Computed values

Experiment gives GdScO3 (Pnma) a refractive index of 2.17 (film, ellipsometry at 400 nm). GdScO3 (Pnma) was studied in PBEsol, on the structure from r2SCAN, of the electrons alone, at long wavelengths, where its refractive index calculated with the PBEsol functional equals 2.248 and its birefringence Δn calculated with PBEsol equals 0.061. Within PBEsol, on the structure from r2SCANh, of the electrons alone, at long wavelengths, SrO2 (I4/mmm, #139) is found to have a refractive index calculated with the PBEsol functional of 1.831 and a birefringence Δn calculated with PBEsol of 0.060. SrCa3La2Sb2O12 (P1, #1) was studied in PBEsol, on the structure from r2SCANh, of the electrons alone, at long wavelengths, where its refractive index calculated with the PBEsol functional equals 2.034 and its birefringence Δn calculated with PBEsol equals 0.028. Experimentally, Gd3Ga5O12 (Ia-3d) has a refractive index of 1.94 (single crystal, at 1150 nm). Within PBEsol, on the structure from r2SCAN, of the electrons alone, at long wavelengths, Gd3Ga5O12 (Ia-3d) is found to have a refractive index calculated with the PBEsol functional of 2.093 and a birefringence Δn calculated with PBEsol of 0.000. perovskite GdCrO3 was studied in PBEsol, on the structure from r2SCAN, of the electrons alone, at long wavelengths, where its refractive index calculated with the PBEsol functional equals 2.698 and its birefringence Δn calculated with PBEsol equals 0.057. B20 RuSi was studied in PBEsol, on the structure from r2SCAN0, of the electrons alone, at long wavelengths, where its refractive index calculated with the PBEsol functional equals 6.681 and its birefringence Δn calculated with PBEsol equals 0.000. In the lab, BiFeO3 (R3c) shows a size of the birefringence of 0.34 (at 550 nm, optically negative, 297 K, retardation measured on an oblique cut). In the lab, BiFeO3 (R3c) shows a refractive index of 3.22 (at 600 nm, 298 K, polycrystalline film, spectroscopic ellipsometry). rhombohedral BiFeO3 was studied in PBEsol, on the structure from r2SCAN+U, of the electrons alone, at long wavelengths, where its refractive index calculated with the PBEsol functional equals 3.548 and its birefringence Δn calculated with PBEsol equals 0.294. orthorhombic CrVO4 (Cmcm, #63) was studied in PBEsol, on the structure from r2SCAN+U, of the electrons alone, at long wavelengths, where its refractive index calculated with the PBEsol functional equals 2.641 and its birefringence Δn calculated with PBEsol equals 0.193.